formula  symmetry  case  theory  remark  result  expt.
antifluorite Li2Se  -  -  r2SCAN+D4  -  cell volume per atom 17.6 Å3/atom  volume 18.05 Å³/atom (diffraction)
WGeSi  I4mm  -  DFT (r2SCAN)  -  cell volume per atom 14.2 Å3/atom  -
zinc-blende AlAs  -  uniaxially strained by +0.8% along [001]  DFT (PBEsol)  -  ΔE vs. the undeformed cell 0.321 meV per atom; axial stress under uniaxial loading (tensile positive) 0.582 GPa  -
B2 RuGa  Pm-3m  -  DFT (PBE)  -  cell volume per atom 14.0 Å3/atom  volume 13.64 Å³/atom (diffraction)
rock-salt CsH  Fm-3m  -  PET-OMAD-S (machine-learned potential)  -  bulk modulus B 9 GPa  bulk modulus 8.1 GPa (Equation of state fit to V(P) over 0-0.8 GPa)
IrSe2  P42/mnm  -  DFT (PBEsol)  without LO-TO splitting  top zone-centre optical mode 285 1/cm  -
Ca3NSb  Pm-3m  uniaxially strained by -0.8% along [001]  RPBE  -  hole effective mass (harmonic mean over directions) 0.176 m₀; ΔE vs. the undeformed cell 0.507 meV per atom; axial stress under uniaxial loading (tensile positive) -0.875 GPa  -
Hf2Ge  I4/mcm  -  DFT (PBE)  doubtful: the k-mesh, or the interpolation on it, may be too coarse  density of states N(E) averaged over approximately EF ± 0.2 eV 0.348 states/eV per atom  -
Ag2PtCl6  Fm-3m  -  PET-OMat-S (machine-learned potential)  -  lowest zone-center optical phonon frequency (negative if imaginary) -116.5 1/cm  -
Ta2TiC3  Immm  -  DFT (PBEsol)  -  density of states N(E) averaged over approximately EF ± 0.2 eV 0.301 states/eV per atom; polycrystalline shear modulus in the Voigt-Reuss-Hill approximation 227.5 GPa; Young's modulus (Voigt–Reuss–Hill average) 551.4 GPa; ν_VRH 0.212; isotropic aggregate VP 7.326 km s⁻¹; polycrystalline transverse sound velocity 4.430 km s⁻¹  -
1T-PdTe2  -  ε_biax = -0.8% in the (0001) plane  DFT (PBEsol)  -  strain perpendicular to the (0001) plane 0.918 %  -
B4 ZnO  -  ε_biax = -0.8% in the (0001) plane  WC  -  conduction-band effective mass 0.15 m₀  unstrained ZnO (P63mc): electron mass 0.24 mₑ